Q: What does PBEsol give for GeSi2 (I-4m2) (-1% biaxial strain in the (001) plane)?
A: The average volume per atom is 20.7 Å3/atom.

Task: estimate the PET-OMat-S (machine-learned potential) result for Ca2TiReO6 (Fm-3m).
Answer: average volume per atom 12.1 Å3/atom

Q: What does PBEsol give for Mn2NF (R-3m) (remark: not the ground state)?
A: The average volume per atom is 10.1 Å3/atom.

Q: What does PET-OMAD-S+D3(BJ) (machine-learned potential) give for ordered InAl0.5Ga0.5O3 (R3) (+2.4% biaxial strain in the (0001) plane)?
A: The average volume per atom is 11.0 Å3/atom.

Task: estimate the PBE result for ordered Ta0.5Nb0.5S4 (P422).
Answer: average volume per atom 19.0 Å3/atom

Task: estimate the PBEsol+D3(BJ) result for 2H-copper(I) aluminate (+1.2% biaxial strain in the (0001) plane).
Answer: average volume per atom 9.9 Å3/atom
Experimentally, unstrained CuAlO2 (P63/mmc) has a volume of 9.99 Å³/atom (diffraction).

Q: What does revPBE give for gamma-trisilicon tetranitride?
A: The average volume per atom is 8.6 Å3/atom.
In the lab, Si3N4 (P63/m) shows a volume of 10.40 Å³/atom (295 K, diffraction).

Task: estimate the PBEsol result for La2NiZnSb4 (P-4m2) (at 4 GPa).
Answer: average volume per atom 22.9 Å3/atom

Task: estimate the PBEsol result for ordered W0.5Mo0.5O3 (P4cc) (-0.75% uniaxial strain along [001]).
Answer: average volume per atom 13.4 Å3/atom

Q: What does LDA give for zinc-blende vanadium(III) nitride (remark: doubtful)?
A: The average volume per atom is 10.3 Å3/atom.
As measured, VN (Fm-3m) has a volume of 8.77 Å³/atom (diffraction).

Task: estimate the PBE result for Li2RhPtGa4 (R-3m).
Answer: average volume per atom 14.5 Å3/atom

Task: estimate the revPBE result for NbSF2 (P4/mmm) (-1.5% biaxial strain in the (001) plane).
Answer: average volume per atom 19.5 Å3/atom

Q: What does SevenNet-l3i5 (machine-learned potential) give for orthorhombic iridium monosilicide?
A: The average volume per atom is 14.3 Å3/atom.
In experiments on it, the volume is 13.99 Å³/atom (diffraction).

Task: estimate the PBE result for Zr4C3N (R-3m).
Answer: average volume per atom 12.8 Å3/atom

Task: estimate the PBE result for Mg3Sn2O5 (Immm).
Answer: average volume per atom 13.4 Å3/atom

Q: What does GFN1-xTB (tight binding) give for NbSi5C6 (P3m1)?
A: The average volume per atom is 11.7 Å3/atom.